First-principles data

crystal, space group, system, functional, remark, result, experiment
Ti₄CN₃, #65, -, MACE-MPA-0 (machine-learned potential), -, volume 9.6 Å³ per atom, -
Nb₆AlBi, #200, -, DFT (LDA), -, formation energy -0.06 eV per atom, -
Sn2GeSi, P-4m2, -, PBE+D3, doubtful, elastic constant C44 36.63 GPa; Poisson's ratio (Hill average) 0.264; Vickers hardness (empirical estimate) 4.386 GPa; longitudinal speed of sound in a polycrystal 4.306 km/s; transverse speed of sound in a polycrystal 2.438 km/s; elastic Debye temperature 263.6 K, -
ZrWN₂, #166, -, DFT-PBEsol, -, volume 10.8 Å³ per atom, -
Hf₆CN₅, #12, +1.6% uniaxial strain along [100], DFT-PBEsol, -, density of states within about 0.4 eV of the Fermi level 0.257 states/eV per atom, -
CuScSe₂, #122, on the lattice of CuInSe2, DFT-PBE, -, calculated band gap 1.12 eV, -
HfTiO4, I41/a, -, PBEsol+U, -, volume 10.5 Å³ per atom, -
MgAl, #166, +1.5% uniaxial strain along [1-100], EAM (force field), -, "energy relative to the unstrained cell 0.680 meV/atom; uniaxial stress, positive in tension 0.754 GPa", -
Ti₃Ga, #225, -, DFT-PBEsol, -, density 5.601 g/cm³; mean distance to the nearest neighbour 2.739 Å; lattice constant a 6.324 Å; shortest distance from Ga to another atom 2.739 Å, -
Zn3SeTe2, Imm2, -, PET-MAD-S 1.6 (machine-learned potential), -, formation energy -0.68 eV per atom, -
WReS₄, -, "atomically thin sheet, +1% uniaxial strain along a shortest lattice vector", DFT-PBEsol, -, work function 4.30 eV, -
hexagonal barium diiodide, -, -, PET-OMAD-S+D3(BJ) (machine-learned potential), -, volume 38.0 Å³ per atom, BaI2 (Pnma): volume 42.18 Å³/atom (diffraction)